Computed values

DFT-PBEsol predicts that Nb2GaC MAX phase (P63/mmc) (+0.75% biaxial strain in the (0001) plane) has a lowest zone-centre optic mode frequency (negative when imaginary) of 83.38 1/cm.
DFT-HSE06 gives Zr2CO (R-3m, #166) (+1% [0001] uniaxial strain, lateral dimensions fixed) a calculated VBM–CBM gap of 0.0 eV.
rigid-ion Morse (force field) gives Li2O (P42/mnm, #136) ((001) biaxial strain, ε = +1%) an atomic volume of 10 Å3/atom. Experiment gives unstrained Li2O (Fm-3m) a volume of 8.18 Å³/atom (diffraction).
DFT-PBEsol gives V5Si (Cmmm) (at 1.5 GPa) an electronic density of states near the Fermi level (within about 0.2 eV) of 0.956 states/eV per atom.
vdW-DF2 gives Sr2CaMg6Sb6 (P-31m, #162) a direction-averaged hole mass mh (harmonic mean) of 0.228 m_e and an energy of mixing ΔE_mix (reference states: CaMg2Sb2 and SrMg2Sb2, both in space group P-3m1) of 3.398 meV per atom.
DFT-PBEsol gives CsAlS2 (Ama2, #40) a lowest zone-centre optic mode frequency (negative when imaginary) of 27.74 1/cm, an average high-frequency dielectric constant of 3.307 and a directionally averaged long-wavelength refractive index of 1.819.
DFT-PBEsol gives Al3PBi2 (P3m1, #156) an electronic density of states near the Fermi level (within about 0.2 eV) of 0.054 states/eV per atom, a Hill-averaged shear modulus GH of 25.82 GPa, an aggregate Young's modulus Y (VRH) of 66.47 GPa, a c11 of 89.06 GPa, a c12 of 35.97 GPa and a c13 of 28.62 GPa.
SevenNet-0 (machine-learned potential) gives CdZn3Se3Te (P3m1, #156) ([11-20] axis strained uniaxially by +0.75%) (remark: without LO-TO splitting) a highest phonon wavenumber at q = 0 (without LO–TO splitting) of 203 1/cm.